ordered In₀.₇₅Ga₀.₂₅P in Amm2, orthorhombic (biaxial ε_∥ = +1.5%, (001) plane) was studied in DFT (LDA), where its mean atomic volume equals 24 A^3/atom.
La2PbHfO6 in P4/mmm was studied in DFT-PBEsol, where its formation energy from the elements equals -2.5 eV/atom.
Within DFT-PBEsol, SnGe₂N₄ in R3m, rhombohedral (+3.6% shear, axes [1-100] and [11-20]) (remark: doubtful) is found to have a hole eff. mass (directional harmonic avg.) of 0.838 m₀.
rutile-type IrO₂ was studied in SevenNet-0 (machine-learned potential), where its bulk modulus K equals 256 GPa.
Within DFT-r2SCAN, ordered Ge₀.₃₇₅Si₀.₆₂₅ in Cm, monoclinic (biaxial ε_∥ = -1.5%, (100) plane) is found to have a theoretical energy band gap of 0.4 eV.
InAl₂P₃ in P3m1, trigonal was studied in PBE+D4, where its conduction-band effective mass equals 0.36 m₀.
MoSSe in P6₃mc, hexagonal ((0001) plane strained biaxially by +2.4%, remaining dimensions unchanged) was studied in PBE0, where its theoretical energy band gap equals 1.8 eV. As measured, MoSSe (P3m1) has an optical gap of 1.68 eV (film, 1 layer, photoluminescence).
Within PBE0, MoW2O9 in Cmmm (+1.5% uniaxial strain along [001]) is found to have a theoretical min. direct gap of 2.756 eV.
Within PBE+D3(BJ), ZrCl in P63mc is found to have a mean atomic volume of 20 A^3/atom. In the lab, ZrCl (R-3m) shows a volume of 22.37 Å³/atom (diffraction).
SbVSe₄ in P-6m2, hexagonal (biaxial ε_∥ = -1%, (0001) plane) was studied in PBE+D3(BJ), where its ε_zz (z normal to the (0001) plane) equals 0.621 %.
GeSi₂ in P-3m1, trigonal (biaxial ε_∥ = +2%, (0001) plane) was studied in Tersoff (force field), where its energy relative to the unstrained structure equals 10.34 meV/atom and its mean in-plane stress (negative in compression) equals 3.861 GPa.
Nb3Cr2N5 in C2/m (+2.4% biaxial strain in the (100) plane) was studied in DFT-PBE, where its density of electronic states g(E) within roughly 0.2 eV on either side of the Fermi level equals 0.515 states/eV per atom, its near-E_F spin polarization equals 19.91 %, its largest atomic spin magnetic moment equals 2.212 Bohr magnetons, its energy relative to the unstrained structure equals 16.98 meV/atom and its mean in-plane stress (negative in compression) equals 10.56 GPa.
Within MACE-MPA-0 (machine-learned potential), VPt2Si3 in Pmc21 is found to have a mean atomic volume of 14 A^3/atom.
Within PBE+D3, LiCuI₂ in P4/mmm, tetragonal is found to have a theoretical energy band gap of 0.0 eV.
Within PET-MAD-S 1.6 (machine-learned potential), Sc₂GaN₃ in P-3m1, trigonal is found to have a mean atomic volume of 11 A^3/atom.
YF3 in Pm-3m was studied in DFT-PBEsol, where its density equals 2.983 g/cm³, its avg. NN distance r_NN equals 2.165 Å, its lattice constant a equals 4.331 Å and its average of the 6 shortest interatomic distances from the Y site equals 2.165 Å. As measured, YF3 (orthorhombic YF3 type, Pnma) has a density of 5.069 g/cm³ (X-ray density, X-ray diffraction).